DFT results

Within DFT-r2SCAN, MgCd5Zn6S9Se3 (Cm) (far pair) is found to have a theoretical widest gap near the Fermi level of 1.297 eV and a theoretical gap between filled and empty levels of 1.297 eV.
Experimentally, FeNaCs2Cl6 (Fm-3m) has an optical gap of 2.48 eV (at 90 K, by optical absorption, on a single crystal). Within DFT-HSE06, sulfur on the chlorine site (S_Cl) in FeNaCs2Cl6 (I4/mmm) (1 in 18) is found to have a theoretical widest gap near the Fermi level of 1.230 eV, a theoretical gap between filled and empty levels of 1.230 eV, a net spin moment of the cell of 14 μB and a largest spin moment on one atom of 4.196 μB.
Neutral hydrogen at an interstitial site (H_i) in Al5ScN6 (P-4m2) (48-atom cell) was studied in vdW-DF3-opt2, where its theoretical widest gap near the Fermi level equals 2.450 eV and its theoretical gap between filled and empty levels equals 0.000 eV.
Al2TeSe4 (I4/m) was studied in LMBJ, where its theoretical widest gap near the Fermi level equals 1.859 eV and its theoretical gap between filled and empty levels equals 1.859 eV.
Neutral interstitial aluminum (Al_i) in Al6As5Sb (C222) (24-atom cell) was studied in SCAN+rVV10, where its theoretical widest gap near the Fermi level equals 0.279 eV and its theoretical gap between filled and empty levels equals 0.000 eV.
Al4Ga3InAs8 (Cm) was studied in DFT-PBEsol, where its theoretical widest gap near the Fermi level equals 0.481 eV and its theoretical gap between filled and empty levels equals 0.481 eV.
A neutral F interstitial in Ga5AlN6 (Pmm2) (48-atom cell) was studied in DFT-r2SCAN, where its theoretical widest gap near the Fermi level equals 2.542 eV and its theoretical gap between filled and empty levels equals 0.000 eV.
Within DFT-r2SCAN, Li substituting for Zn (site 2 of 2) in HgZnTe2 (P2) (1 in 6) is found to have a theoretical widest gap near the Fermi level of 0.729 eV and a theoretical gap between filled and empty levels of 0.000 eV.
In experiments on undoped Cu2CdGeSe4 (I-42m), the band gap is 1.14 eV (powder, external quantum efficiency edge). Within HISS, Te substituting for Se in stannite Cu2CdGeSe4 (I-42m) (1 in 16) is found to have a theoretical widest gap near the Fermi level of 1.373 eV and a theoretical gap between filled and empty levels of 1.373 eV.
Within r²SCAN+D4, Cl substituting for Se in Al2Se2Te (I41md) (1 in 16) is found to have a theoretical widest gap near the Fermi level of 2.070 eV and a theoretical gap between filled and empty levels of 0.000 eV.
Within DFT-HSE06, the neutral selenium vacancy (V_Se) (site 2 of 5) in Pb7SSe5Te (Cm) (42-atom cell) is found to have a theoretical widest gap near the Fermi level of 0.786 eV and a theoretical gap between filled and empty levels of 0.786 eV.
The neutral arsenic vacancy (V_As) (site 1 of 3) in Ga4In3As7 (R3) (28-atom cell) was studied in DFT (LDA), where its theoretical widest gap near the Fermi level equals 0.330 eV and its theoretical gap between filled and empty levels equals 0.000 eV.
A neutral tellurium-on-silver antisite (Te_Ag) in Ag3RbTe2 (P-3m1) (36-atom cell) was studied in RS-DDH, where its theoretical widest gap near the Fermi level equals 1.797 eV, its theoretical gap between filled and empty levels equals 0.609 eV, its net spin moment of the cell equals 1 μB and its largest spin moment on one atom equals 0.292 μB.
Within B3PW91, the neutral bromine vacancy (V_Br) in Bi2MnMgS4Br2 (C2/m) (30-atom cell) (remark: not the ground state; doubtful: the moment doesn't fit the electron count, so bands are partly filled on this k-mesh) is found to have a theoretical widest gap near the Fermi level of 1.706 eV, a theoretical gap between filled and empty levels of 0.000 eV, a net spin moment of the cell of 14.5 μB and a largest spin moment on one atom of 4.490 μB.
As measured, undoped In0.75Ga0.25As (alloy, F-43m) has a band gap of 0.57 eV (12 K, band-to-band photoluminescence peak). A neutral indium-on-gallium antisite (In_Ga) in GaIn3As4 (P-4m2) (32-atom cell) was studied in r²SCAN0, where its theoretical widest gap near the Fermi level equals 1.322 eV and its theoretical gap between filled and empty levels equals 1.322 eV.
A neutral O vacancy (site 4 of 4) in BaPbTi2O6 (Amm2) (30-atom cell) was studied in DFT-HSE06, where its theoretical widest gap near the Fermi level equals 2.272 eV and its theoretical gap between filled and empty levels equals 0.748 eV.
Within GW (G₀W₀@r²SCAN), neutral interstitial tungsten (W_i) in WCaO4 (C2/c) (24-atom cell) (remark: doubtful) is found to have a theoretical widest gap near the Fermi level of 2.497 eV.
Within r²SCAN+rVV10, Pb4S2SeTe (Pm) is found to have a theoretical widest gap near the Fermi level of 0.494 eV and a theoretical gap between filled and empty levels of 0.494 eV.
Aluminum on the beryllium site (Al_Be) in BeNaP (P-6m2) (8.33% Al) was studied in DFT-HSE06, where its theoretical widest gap near the Fermi level equals 1.044 eV and its theoretical gap between filled and empty levels equals 0.000 eV.
Within DFT-HSE06, sodium on the lead site (Na_Pb) (site 2 of 7) in Pb7S3Se3Te (Cm) (1 in 21) is found to have a theoretical widest gap near the Fermi level of 0.904 eV and a theoretical gap between filled and empty levels of 0.000 eV.
Within HSE03, the neutral selenium vacancy (V_Se) (next to 3 Mg and 1 Mn) in MnMg2BaSe4 (Cmcm) (32-atom cell) is found to have a theoretical widest gap near the Fermi level of 1.576 eV, a theoretical gap between filled and empty levels of 1.576 eV, a net spin moment of the cell of 0.000 μB and a largest spin moment on one atom of 4.597 μB.
Selenium on the bismuth site (Se_Bi) in Ba4PBiO (I4mm) (1 in 5) was studied in DFT-HSE06, where its theoretical widest gap near the Fermi level equals 1.182 eV and its theoretical gap between filled and empty levels equals 0.000 eV.
Within DFT-PBEsol, iodine on the selenium site (I_Se) in La2OSeF2 (R-3m) (1 in 6) is found to have a theoretical widest gap near the Fermi level of 2.271 eV and a theoretical gap between filled and empty levels of 0.000 eV.
The neutral bromine vacancy (V_Br) in NaKTeBr6 (P312) (27-atom cell) was studied in DFT-r2SCAN, where its theoretical widest gap near the Fermi level equals 1.024 eV and its theoretical gap between filled and empty levels equals 1.011 eV.
Within DD-r²SCANH, magnesium on the indium site (Mg_In) in GaInCaF6 (P312) (25% Mg) (remark: doubtful) is found to have a theoretical widest gap near the Fermi level of 2.653 eV.
Within DFT-HSE06, Tl2HgF2 (I4/mmm) is found to have a theoretical widest gap near the Fermi level of 1.464 eV and a theoretical gap between filled and empty levels of 1.464 eV.
Measurements on undoped Bi4Si3O12 (I-43d) find an optical gap of 4.35 eV (single crystal, transmission cut-off wavelength). Within DFT-r2SCAN, vanadium on the silicon site in eulytite (Bi4Si3O12) (1 in 6) is found to have a theoretical widest gap near the Fermi level of 2.237 eV and a theoretical gap between filled and empty levels of 1.052 eV.
Within WC, Al5InP2Sb4 (P1) is found to have a theoretical widest gap near the Fermi level of 0.260 eV and a theoretical gap between filled and empty levels of 0.260 eV.
Tin on the aluminum site (Sn_Al) (site 2 of 2) in AlInO3 (R3) (1 in 8) was studied in DFT-HSE06, where its theoretical widest gap near the Fermi level equals 3.642 eV and its theoretical gap between filled and empty levels equals 0.000 eV.
When Pb3O4 (P42/mbc) is measured, the band gap is 2.25 eV (red lead). minium (Pb3O4) was studied in HSE06+SOC, where its theoretical widest gap near the Fermi level equals 2.085 eV and its theoretical gap between filled and empty levels equals 2.085 eV.
Ag2S2O7 (P-1) was studied in HLE17, where its theoretical widest gap near the Fermi level equals 3.713 eV and its theoretical gap between filled and empty levels equals 3.713 eV.
A neutral tellurium-on-selenium antisite (Te_Se) in K2Sb2SeTe3 (P1) (32-atom cell) was studied in optB88-vdW, where its theoretical widest gap near the Fermi level equals 0.809 eV and its theoretical gap between filled and empty levels equals 0.809 eV.